According to r2SCAN-L, IrB (Cmcm) has a V/N of 11 Å³ per atom.

According to HISS, LaNiAl2 (Cmcm) has a V/N of 20 Å³ per atom.

At the OFR2 level, Zr2Ti (I4/mmm) shows a V/N of 21 Å³ per atom.

According to SevenNet-l3i5+D3(BJ) (machine-learned potential), RbBa2TaO5 (Immm) (under biaxial strain of +0.8% in the (010) plane) has a V/N of 18 Å³ per atom.

At the r2SCAN+D3(BJ) level, HfGeO4 (I4_1/amd) shows a V/N of 12 Å³ per atom. In experiments on HfGeO4 (I41/a), the volume is 10.34 Å³/atom (diffraction).

According to MS-PBEl, B19 TiAu martensite (under biaxial strain of +1% in the (001) plane) has a V/N of 17 Å³ per atom. In the lab, unstrained TiAu (Pm-3m) shows a volume of 17.23 Å³/atom (diffraction).

At the PBEsol level, In2Al2AsSb3 (P3m1) shows a V/N of 30 Å³ per atom.

According to r2SCAN, Ru5Ge (P2/m) has a V/N of 14 Å³ per atom.

According to PBEsol, rock-salt NaCl (under biaxial strain of +2.4% in the (110) plane) has a V/N of 23 Å³ per atom. In the lab, unstrained NaCl (Fm-3m) shows a volume of 22.42 Å³/atom (295 K, diffraction).

According to PBEsol, SrIrCuZn (R3m) (ε_[1-100] = -1%, uniaxial) has a V/N of 21 Å³ per atom.

According to r2SCAN, BeCuP (R-3m) has a V/N of 13 Å³ per atom.

According to MS0, MgZrMn4 (F-43m) has a V/N of 13 Å³ per atom.

At the GFN1-xTB (tight binding) level, ordered Ge0.75Si0.25 (P-4m2) (under 2 GPa) shows a V/N of 23 Å³ per atom.

At the rVV10 level, CdSbO2F (P2_1/m) (under biaxial strain of -0.5% in the (100) plane) shows a V/N of 16 Å³ per atom.

According to PBEsol, ordered Mg2RhSn0.5Ge0.5 (P-6m2) has a V/N of 18 Å³ per atom.

At the r2SCAN level, CsNa2RhCl6 (R-3) shows a V/N of 31 Å³ per atom.

According to N12, PdSnSb (F-43m) has a V/N of 23 Å³ per atom.

According to r2SCAN+D4, ordered Mg0.4Hg0.2Zn0.4Te (R3m) has a V/N of 32 Å³ per atom.

At the HSE06 level, CuAuMnGeSe4 (I-4) shows a V/N of 24 Å³ per atom.

At the MACE-MPA-0 (machine-learned potential) level, Sr6Bi3IBr2 (C2/m) shows a V/N of 40 Å³ per atom.

According to r2SCAN+rVV10, Sr2CoRuFe2Si4 (C222) has a V/N of 17 Å³ per atom.

At the r2SCAN level, MgHfPtZn (F-43m) (under biaxial strain of -0.75% in the (001) plane) shows a V/N of 17 Å³ per atom.

At the WC level, Hf2NiIr (Fm-3m) shows a V/N of 17 Å³ per atom.

At the r2SCAN+D3(BJ)-ATM level, TiSi3C4 (Pmm2) shows a V/N of 11 Å³ per atom.

According to BEEF-vdW, KAu2SbSe4 (I-42m) (remark: doubtful: it relaxed to a cell whose proportions differ from the given one's by over 8%) has a V/N of 30 Å³ per atom.

At the WC level, CdLa3O (Pm-3m) shows a V/N of 25 Å³ per atom.

According to r2SCAN0, zinc-blende InP (F-43m) (+2% biaxial strain in the (110) plane) has a V/N of 26 Å³ per atom. Experiment gives unstrained InP (F-43m) a volume of 25.03 Å³/atom (diffraction).

At the HSE06 level, LuCoIrGe2 (I-4m2) shows a V/N of 16 Å³ per atom.

According to SevenNet-0 (machine-learned potential), CaYNO (P4/mmm) has a V/N of 14 Å³ per atom.

According to r2SCAN, SrMn2C2 (I4/mmm) has a V/N of 13 Å³ per atom.

According to optB86b-vdW, PoSe2 (C2/m) (remark: doubtful: it relaxed to a cell whose proportions differ from the given one's by over 8%) has a V/N of 28 Å³ per atom.

At the PBEsol level, WTiSiN (Pmm2) shows a V/N of 13 Å³ per atom.